Simulation summary

crystal  space group  functional  remark  static dielectric constant ε_0  experimental value
GaAlSe3  No. 9  PBEsol  -  10.9  -
ordered Ge0.5Si2.5N4  No. 6  PBEsol  -  8.5  -
matlockite-type SrFCl  -  PBE  -  9.7  static permittivity 7 (along c)
ordered ZnTe0.25Se0.5S0.25  No. 111  PBEsol  doubtful  10.6  -
MgZrO3  No. 148  PBE  -  16.6  -
Mg3ZnCd2Te6  Cm  PBEsol  -  9.7  -
ScInO3  R3c  PBE  -  17.7  -
Mg3CdO4  P3m1  PBEsol  doubtful  7.1  -